Calculated properties

ordered Ge$_{0.25}$Si$_{0.75}$ (space group R3m), (11-20) facet, slab thickness 9.7 Å, H-passivated by GGA-PBEsol -> ionization energy 4.57 eV
orthorhombic GeS (space group Pnma), nanosheet, number of layers: 3 by optB86b-vdW -> ionization energy 5.14 eV [observed: GeS (orthorhombic (GeS-type, Pnma)): ionisation energy = 5.7 eV (photoemission)]
Al$_{2}$As$_{2}$GaP (space group Imm2), (010) facet, slab thickness = 12.0 Å by GGA-PBE -> ionization energy 5.26 eV
S$_{2}$Se$_{4}$Zr$_{3}$, nanosheet by GGA-PBEsol -> ionization energy 5.78 eV